DFT results

PBE0 run on zinc blende CdS (space group F-43m) finished: computed band gap = 2.86 eV; vs experiment: band gap = 2.4 eV (sphalerite)
PBE0@PBE run on zinc blende ZnS (space group F-43m) finished: computed band gap = 4.17 eV; vs experiment: band gap = 3.68 eV (zinc blende, direct, bulk)
PBE0@PBE run on B2PSb (space group R3m), +3% strain along [0001], no Poisson relaxation finished: computed band gap = 1.42 eV
DFT (r2SCAN) run on Ag (space group Fm-3m), +4.5% shear strain between [110] and [001] finished: computed band gap = 0.00 eV; vs experiment: unstrained Ag (Fm-3m): band gap = 0 eV (a metal, no gap)